Calculated properties

DFT (r2SCAN) gives MnFeB2 (space group I41md) a magnetic moment of 0.98 μB per atom. Experimentally, MnFeB2 (alloy, Pnma) has a saturation moment per atom of 0.6816 μB (magnetometry).